Computed values

At the G0W0 with the Wannier-Mott model (from r2SCAN) level, Sn2Cd2AsP3 in C2 (remark: with the binding by the Wannier-Mott model) shows a calculated optical bandgap at the G0W0/BSE level of 0.93 eV and a lowest G₀W₀-BSE excitation energy at Q = 0 of 0.93 eV. According to G0W0 with the Wannier-Mott model (from r2SCAN), ZnMgSe2 in Pmn21 (remark: with the binding by the Wannier-Mott model) has a calculated optical bandgap at the G0W0/BSE level of 3.48 eV. At the G0W0 with the Bethe-Salpeter equation (from r2SCAN) level, Bi2BaO4 in C2/m shows a calculated optical bandgap at the G0W0/BSE level of 3.85 eV, a lowest G₀W₀-BSE excitation energy at Q = 0 of 3.87 eV and a calculated exciton binding energy Eb accounted for in the optical band gap of 0.33 eV. At the G0W0 with the Wannier-Mott model (from r2SCAN) level, Bi2TeO6 in Cmce (remark: with the binding by the Wannier-Mott model) shows a calculated optical bandgap at the G0W0/BSE level of 3.25 eV and a lowest G₀W₀-BSE excitation energy at Q = 0 of 3.28 eV. According to G0W0 with the Bethe-Salpeter equation (from r2SCAN), WZnBa2O6 in Fm-3m has a calculated optical bandgap at the G0W0/BSE level of 3.91 eV, a lowest G₀W₀-BSE excitation energy at Q = 0 of 3.97 eV and a calculated exciton binding energy Eb accounted for in the optical band gap of 0.90 eV. At the G0W0 with the Bethe-Salpeter equation (from r2SCAN) level, rutile TiO2 shows a calculated optical bandgap at the G0W0/BSE level of 3.20 eV, a lowest G₀W₀-BSE excitation energy at Q = 0 of 3.23 eV and a calculated exciton binding energy Eb accounted for in the optical band gap of 0.23 eV. When it is measured, the band gap is 3.1 eV (rutile, nominal reported gap). According to G0W0 with the Wannier-Mott model (from r2SCAN), rutile SnO2 (remark: with the binding by the Wannier-Mott model) has a calculated optical bandgap at the G0W0/BSE level of 3.16 eV and a lowest G₀W₀-BSE excitation energy at Q = 0 of 3.16 eV. Experimentally, it has a band gap of 3.5 eV (approximate). At the G0W0 with the Wannier-Mott model (from r2SCAN) level, Zn4TeSe2S in I-42m (remark: with the binding by the Wannier-Mott model) shows a calculated optical bandgap at the G0W0/BSE level of 2.82 eV and a lowest G₀W₀-BSE excitation energy at Q = 0 of 2.82 eV. At the G0W0 with the Bethe-Salpeter equation (from r2SCAN) level, ZrLi2TeO6 in R3 (remark: estimated for the indirect exciton, with the direct one at 5.00 eV) shows a calculated optical bandgap at the G0W0/BSE level of 4.65 eV. When it is measured, the band gap is 4.06 eV. At the G0W0 with the Bethe-Salpeter equation (from r2SCAN) level, MgS2O7 in P-1 shows a calculated optical bandgap at the G0W0/BSE level of 8.34 eV, a lowest G₀W₀-BSE excitation energy at Q = 0 of 8.34 eV and a calculated exciton binding energy Eb accounted for in the optical band gap of 1.83 eV. At the G0W0 with the Bethe-Salpeter equation (from r2SCAN) level, Ti2ZnMgO6 in R3 shows a calculated optical bandgap at the G0W0/BSE level of 4.69 eV, a lowest G₀W₀-BSE excitation energy at Q = 0 of 4.74 eV and a calculated exciton binding energy Eb accounted for in the optical band gap of 0.73 eV. According to G0W0 with the Wannier-Mott model (from r2SCAN), SnZn2S4 in I-42m (remark: with the binding by the Wannier-Mott model) has a calculated optical bandgap at the G0W0/BSE level of 3.11 eV and a lowest G₀W₀-BSE excitation energy at Q = 0 of 3.11 eV. According to G0W0 with the Wannier-Mott model (from r2SCAN), chalcopyrite MgSiAs2 (remark: with the binding by the Wannier-Mott model) has a calculated optical bandgap at the G0W0/BSE level of 2.09 eV and a lowest G₀W₀-BSE excitation energy at Q = 0 of 2.09 eV. As measured, it has an optical gap of 1.83 eV (at an unstated temperature). According to G0W0 with the Bethe-Salpeter equation (from r2SCAN), ilmenite-type MgSnO3 in R-3 (remark: estimated for the indirect exciton, with the direct one at 5.30 eV) has a calculated optical bandgap at the G0W0/BSE level of 5.07 eV. As measured, MgSnO3 (phase not stated) has an optical gap of 3.38 eV (film, direct allowed, spray-deposited from 1:1 Mg:Sn solution, annealed at 500 C, Tauc plot). According to G0W0 with the Bethe-Salpeter equation (from r2SCAN), Y3AlO6 in Cmc21 (remark: estimated for the indirect exciton, with the direct one at 6.26 eV) has a calculated optical bandgap at the G0W0/BSE level of 6.12 eV. According to G0W0 with the Bethe-Salpeter equation (from r2SCAN), SnHf12Ca7O32 in Cm has a calculated optical bandgap at the G0W0/BSE level of 4.26 eV and a calculated exciton binding energy Eb accounted for in the optical band gap of 0.68 eV. According to G0W0 with the Wannier-Mott model (from r2SCAN), InBiO4 in P2/c (remark: with the binding by the Wannier-Mott model) has a calculated optical bandgap at the G0W0/BSE level of 0.99 eV and a lowest G₀W₀-BSE excitation energy at Q = 0 of 1.00 eV. At the G0W0 with the Bethe-Salpeter equation (from r2SCAN) level, Na5Hf2F13 in C2/m shows a calculated optical bandgap at the G0W0/BSE level of 9.16 eV, a lowest G₀W₀-BSE excitation energy at Q = 0 of 9.18 eV and a calculated exciton binding energy Eb accounted for in the optical band gap of 2.34 eV. According to G0W0 with the Bethe-Salpeter equation (from r2SCAN), CaGe4O9 in C2 has a calculated optical bandgap at the G0W0/BSE level of 5.65 eV, a lowest G₀W₀-BSE excitation energy at Q = 0 of 5.65 eV and a calculated exciton binding energy Eb accounted for in the optical band gap of 0.46 eV. According to G0W0 with the Wannier-Mott model (from r2SCAN), Al4ZnAs4Se in R3m (remark: estimated for the indirect exciton, with the direct one at 2.74 eV, and with the binding by the Wannier-Mott model) has a calculated optical bandgap at the G0W0/BSE level of 2.43 eV. At the G0W0 with the Bethe-Salpeter equation (from r2SCAN) level, Y2O4 in C2/m (remark: estimated for the indirect exciton, with the direct one at 4.84 eV) shows a calculated optical bandgap at the G0W0/BSE level of 4.67 eV. At the G0W0 with the Bethe-Salpeter equation (from r2SCAN) level, BiZn2VO6 in P-1 shows a calculated optical bandgap at the G0W0/BSE level of 3.98 eV, a lowest G₀W₀-BSE excitation energy at Q = 0 of 4.00 eV and a calculated exciton binding energy Eb accounted for in the optical band gap of 0.68 eV. In experiments on it, the band gap is 2.4 eV (powder, diffuse reflectance). According to G0W0 with the Bethe-Salpeter equation (from r2SCAN), post-perovskite MgGeO3 in Cmcm has a calculated optical bandgap at the G0W0/BSE level of 5.24 eV, a lowest G₀W₀-BSE excitation energy at Q = 0 of 5.27 eV and a calculated exciton binding energy Eb accounted for in the optical band gap of 0.33 eV. In experiments on MgGeO3 (Pbca), the optical gap is 5.68 eV (polycrystal, 295 K, diffuse reflectance). According to G0W0 with the Bethe-Salpeter equation (from r2SCAN), Hf2PrF11 in Ibam (remark: 4f levels left out) has a calculated optical bandgap at the G0W0/BSE level of 8.98 eV, a lowest G₀W₀-BSE excitation energy at Q = 0 of 9.07 eV and a calculated exciton binding energy Eb accounted for in the optical band gap of 2.23 eV. According to G0W0 with the Wannier-Mott model (from r2SCAN), InZn3AgS5 in P1 (remark: with the binding by the Wannier-Mott model) has a calculated optical bandgap at the G0W0/BSE level of 2.54 eV and a lowest G₀W₀-BSE excitation energy at Q = 0 of 2.54 eV. At the G0W0 with the Bethe-Salpeter equation (from r2SCAN) level, P2Te2O9 in Cc shows a calculated optical bandgap at the G0W0/BSE level of 5.14 eV, a lowest G₀W₀-BSE excitation energy at Q = 0 of 5.16 eV and a calculated exciton binding energy Eb accounted for in the optical band gap of 0.90 eV. Measurements on it find a band gap of 4.3 eV. According to G0W0 with the Wannier-Mott model (from r2SCAN), In4Ba3O9 in R32 (remark: with the binding by the Wannier-Mott model) has a calculated optical bandgap at the G0W0/BSE level of 3.24 eV and a lowest G₀W₀-BSE excitation energy at Q = 0 of 3.26 eV. At the G0W0 with the Bethe-Salpeter equation (from r2SCAN) level, Mo2ZrO8 in P-3m1 shows a calculated optical bandgap at the G0W0/BSE level of 4.05 eV, a lowest G₀W₀-BSE excitation energy at Q = 0 of 4.10 eV and a calculated exciton binding energy Eb accounted for in the optical band gap of 1.38 eV. According to G0W0 with the Bethe-Salpeter equation (from r2SCAN), TiAg16Si7S24 in P1 has a calculated optical bandgap at the G0W0/BSE level of 2.05 eV and a calculated exciton binding energy Eb accounted for in the optical band gap of 0.45 eV. According to G0W0 with the Bethe-Salpeter equation (from r2SCAN), BaGaBO3F2 in P63/m (remark: estimated for the indirect exciton, with the direct one at 8.17 eV) has a calculated optical bandgap at the G0W0/BSE level of 7.78 eV. According to G0W0 with the Bethe-Salpeter equation (from r2SCAN), SeO2 in P42/mbc (remark: estimated for the indirect exciton, with the direct one at 5.08 eV) has a calculated optical bandgap at the G0W0/BSE level of 4.80 eV. According to G0W0 with the Bethe-Salpeter equation (from r2SCAN), AlSbO3 in R3m has a calculated optical bandgap at the G0W0/BSE level of 4.63 eV, a lowest G₀W₀-BSE excitation energy at Q = 0 of 4.63 eV and a calculated exciton binding energy Eb accounted for in the optical band gap of 0.25 eV.